DFT-PBEsol gives wurtzite GaN a min. optical phonon freq. at Γ (imag. as negative) of 136.4 cm^-1, a mean clamped-ion dielectric constant of 5.902 and a long-wavelength refractive index n$_{∞}$ averaged over polarisation directions of 2.429. As measured, it has an electronic permittivity of 5.4 (wurtzite) and a refractive index of 2.5 (298 K). revPBE+D3(BJ) predicts that InNaO$_{2}$ (#166) has an effective mass of electrons of 0.30 m_0. Stillinger-Weber (force field) gives CdS$_{4}$Zn$_{3}$ (#156) (+2% biaxial strain in the (0001) plane, other dimensions held) an energy relative to the unstrained structure of 9.956 meV atom⁻¹ and a mean biaxial stress (tension positive) of 3.770 GPa. DFT-PBE gives PtSi$_{2}$Ti (#31) (+0.75% biaxial strain in the (001) plane) a length of lattice vector a of 4.073 Å, a cell length b of 5.700 Å, a lattice parameter c of 5.078 Å, a ρ of 8.428 g/cm3, an average nearest-neighbour interatomic distance of 2.556 Å and a minimum distance from Ti to its nearest neighbors of 2.616 Å. DFT-PBEsol gives Pb$_{2}$SeTe (#6) a calculated bandgap energy of 0.47 eV. Experiment gives PbSe0.5Te0.5 (alloy, Fm-3m) a band gap of 0.3 eV (300 K, optical gap). SevenNet-l3i5 (machine-learned potential) gives Al$_{8}$CuNiW$_{2}$ (#123) (remark: without LO-TO splitting) a highest phonon wavenumber at q = 0 (without LO–TO splitting) of 418 cm^-1. DFT (LDA) gives MgCuO2 (P-6m2) a ΔH$_{f}$ of -1.72 eV atom⁻¹. DFT-PBEsol predicts that AgCo$_{3}$CuIn (#187) (at 2.5 GPa) has a V/N of 13.1 Å^3/atom. RPBE predicts that GeRu$_{2}$Si (#225) has a calculated bandgap energy of 0.00 eV. In experiments on RuSi0.5Ge0.5 (alloy, P213), the band gap is 0.2 eV (electrical transport). HSE06@PBE gives KNaH2 (P4/mmm) (+1.5% shear strain between [110] and [001]) a calculated minimum direct band gap of 3.734 eV. HSEsol predicts that 1T-Cl$_{2}$V (remark: not the ground state) has a largest on-site spin moment of 2.523 Bohr magnetons. DFT-PBEsol predicts that Hf$_{2}$MgO$_{5}$ (#63) (-0.5% biaxial strain in the (010) plane) has a length of lattice vector a of 3.916 Å, a cell length b of 10.30 Å, a lattice parameter c of 10.31 Å, a ρ of 7.373 g/cm3, an average nearest-neighbour interatomic distance of 2.007 Å and a minimum distance from Hf to its nearest neighbors of 1.967 Å. DFT (LDA) predicts that rock-salt CdS (Fm-3m) has a ΔH$_{f}$ of -0.66 eV atom⁻¹. When CdS (ZnS type) is measured, the formation enthalpy is -162 kJ/mol. HSEsol gives C$_{3}$GeO$_{8}$ (#5) (+3% uniaxial strain along [100], other dimensions held) a calculated minimum direct band gap of 6.373 eV. DFT-PBE predicts that Hf$_{2}$O$_{16}$Si$_{4}$SnZr (#71) (-3.6% biaxial strain in the (001) plane) has a length of lattice vector a of 6.162 Å, a cell length b of 6.331 Å, a lattice parameter c of 12.23 Å, a ρ of 6.512 g/cm3, an average nearest-neighbour interatomic distance of 1.828 Å and a minimum distance from Hf to its nearest neighbors of 2.035 Å. DFT-PBEsol predicts that LaRu$_{2}$Si$_{2}$ (#139) has an electronic DOS in a window of about ±0.2 eV centered on the Fermi energy of 0.442 states/eV per atom. MS2 gives LaLiOS (#129) a calculated bandgap energy of 3.56 eV. GFN1-xTB (tight binding) gives In$_{4}$NP$_{3}$ (#215) (+0.8% biaxial strain in the (001) plane) an energy relative to the unstrained structure of 0.775 meV atom⁻¹ and a mean biaxial stress (tension positive) of 0.641 GPa. PBE+D3(BJ) predicts that trigonal Te (P3121) has a length of lattice vector a of 4.315 Å, a lattice parameter c of 5.967 Å, a ρ of 6.606 g/cm3, an average nearest-neighbour interatomic distance of 2.916 Å, a minimum distance from Te to its nearest neighbors of 2.916 Å and a longest Te bond length in the first coordination shell of 2.916 Å. In the lab, Te (P3121) shows a = 4.457, c = 5.929 Å (trigonal, 300 K) and a density of 6.2 g/cm³ (trigonal). DFT-PBE gives AlZn (#166) (+3% biaxial strain in the (0001) plane, other dimensions held) an electronic DOS in a window of about ±0.2 eV centered on the Fermi energy of 0.333 states/eV per atom, a Fermi velocity averaged over the Fermi surface of 14.01 10⁵ m/s, an energy relative to the unstrained structure of 12.49 meV atom⁻¹ and a mean biaxial stress (tension positive) of 4.022 GPa. DFT-PBE gives HfNiGe2 (Pmc21) (+1% biaxial strain in the (001) plane) a longest Ni bond length in the first coordination shell of 2.554 Å and a (001) out-of-plane strain of -1.009 %. DFT-PBE predicts that Al$_{3}$In (#221) (-1.5% biaxial strain in the (111) plane) has an electronic DOS in a window of about ±0.2 eV centered on the Fermi energy of 0.451 states/eV per atom, a Fermi velocity averaged over the Fermi surface of 11.98 10⁵ m/s, an energy relative to the unstrained structure of 2.504 meV atom⁻¹ and a mean biaxial stress (tension positive) of -1.614 GPa. DFT-PBE predicts that BiO$_{6}$ScSn$_{2}$ (#44) (-4.5% biaxial strain in the (001) plane) has a reciprocal of the direction-averaged inverse hole effective mass of 1.216 m_0, an energy relative to the unstrained structure of 33.53 meV atom⁻¹ and a mean biaxial stress (tension positive) of -6.774 GPa. DFT-PBEsol predicts that Bi$_{2}$FeO$_{6}$Ru (#146) (+1.2% uniaxial strain along [0001]) has a magnetic moment of 0.39 μB per atom. DFT (LDA) gives AsGaInSb (#160) (at 1 GPa) a V/N of 27.5 Å^3/atom. MACE-MPA-0 (machine-learned potential) gives CsLiI2 (P-3m1) a min. optical phonon freq. at Γ (imag. as negative) of 41.51 cm^-1. DFT (LDA) predicts that CuKN$_{2}$Ti (#115) (+1% biaxial strain in the (001) plane, other dimensions held) has a min. optical phonon freq. at Γ (imag. as negative) of 98.49 cm^-1. PET-MAD-S 1.6 (machine-learned potential) predicts that HfMo$_{2}$N$_{6}$Zr$_{3}$ (#164) has an elastic stiffness coefficient c$_{44}$ of 168.3 GPa. DFT-PBEsol gives CHfN$_{2}$Nb$_{2}$ (#44) (-2.4% uniaxial strain along [010]) a longest C bond length in the first coordination shell of 2.208 Å and an avg. transverse strain ε$_{T}$ of 0.491 %. DFT-PBEsol predicts that MoRh$_{3}$ (#221) has a V/N of 13.8 Å^3/atom. Experimentally, MoRh3 (P63/mmc) has a volume of 14.02 Å³/atom (diffraction). DFT-PBE gives wurtzite AsGa (+2% biaxial strain in the (10-10) plane) an energy relative to the unstrained structure of 7.543 meV atom⁻¹ and a mean biaxial stress (tension positive) of 2.479 GPa. vdW-DF-cx predicts that OZn (#136) (+3% biaxial strain in the (001) plane) has an effective mass of electrons of 0.16 m_0. Experimentally, unstrained OZn (wurtzite, P63mc) has an electron mass of 0.28 m_e (isotropic).